Simulation summary

Ni3Ga2Sn2 (C2/m), (001) surface, 9.8 Å film | GGA-PBE | work function 4.2 eV
VBC (P-6m2, hexagonal), (11-20)-oriented surface, 6.9 Å film | GGA-PBE | work function 4.9 eV
intermetallic Sc<sub>2</sub>Al (P6<sub>3</sub>/mmc, hexagonal), (10-10)-oriented surface, 16.8 Å film | LDA | work function 3.3 eV
cubic Na<sub>3</sub>Bi, (110)-oriented surface, 8.1 Å film | GGA-PBE | work function 3.6 eV
HfPtGe2 (Pmn21), (100) surface, 5.7 Å film | r²SCAN+rVV10+SOC | work function 4.5 eV
In (I4/mmm), (100) surface, 16.8 Å film | GGA-PBEsol | work function 3.9 eV; vs observed: In (I4/mmm): work function = 4.02 eV
Ag, (0001) film, about 10 Å thick, with In for the outermost Ag | GGA-PBE (remark: doubtful) | work function 3.6 eV
4H-NbSe<sub>2</sub>, two-dimensional (2D) nanosheet, 5 layers | LDA | work function 5.9 eV; vs observed: NbSe2 (P63/mmc): work function = 5.9 eV
IrCu3Al5 (Imm2), (010) surface, 19.5 Å film | GGA-PBE | work function 4.3 eV
yttrium copper arsenide (YCuAs<sub>2</sub>) (P4/nmm, tetragonal), (100)-oriented surface, 5.8 Å film | r²SCAN | work function 4.5 eV
Si<sub>2</sub>CGe (R3m, rhombohedral), (11-20)-oriented surface, 6.7 Å film | GGA-PBEsol | work function 4.5 eV
Al (R-3m, rhombohedral), (10-11)-oriented surface, 17.5 Å film | r²SCAN | work function 4.2 eV; vs observed: Al (Fm-3m): work function = 4.24 eV (298 K, contact potential difference)
L12 TaCo3 (Pm-3m), (111) surface, 8.3 Å film | LDA | work function 5.2 eV
intermetallic Ta<sub>3</sub>Ti (Fm-3m, cubic), (110)-oriented surface, 7.0 Å film | optB88-vdW | work function 4.4 eV
intermetallic TiNbRu<sub>4</sub>Al<sub>2</sub> (R-3m, rhombohedral), (11-20)-oriented surface, 10.7 Å film | GGA-PBE | work function 4.6 eV
Zr2CS MAX phase (P63/mmc), (11-20) surface, 3.4 Å film | r²SCAN+rVV10 | work function 4.0 eV
titanium niobium silicide (TiNbSi<sub>4</sub>) (Amm2, orthorhombic), (010)-oriented surface, 5.3 Å film | r²SCAN | work function 4.6 eV
hafnium telluride (HfTe<sub>2</sub>) (P-3m1, trigonal), two-dimensional (2D) nanosheet, 2 layers | RPBE | work function 4.6 eV
VP, (10-10) film, about 8 Å thick, with As for the outermost P | GGA-PBEsol | work function 4.8 eV
iron cobalt silicide (FeCo<sub>2</sub>Si) (Fm-3m, cubic), (110)-oriented surface, 3.9 Å film | GGA-PBEsol | work function 4.9 eV
IrCoCdSi (P4mm), (110) surface, 4.0 Å film | GGA-PBEsol | work function 4.7 eV
intermetallic NiAl (R-3m, rhombohedral), (11-20)-oriented surface, 5.4 Å film | GGA-PBE | work function 4.2 eV; vs observed: NiAl (Pm-3m): work function = 4.8 eV (single crystal, (110) face)
zirconium carbide (ZrC) (R3m, rhombohedral), (11-20)-oriented surface, 9.9 Å film | LDA | work function 2.5 eV; vs observed: ZrC (phase not stated): work function = 3.8 eV (apparent (Richardson) work function, fused sample, thermionic emission)
CoNiGeSi (P2<sub>1</sub>, monoclinic), (100)-oriented surface, 13.7 Å film | GGA-PBE | work function 4.6 eV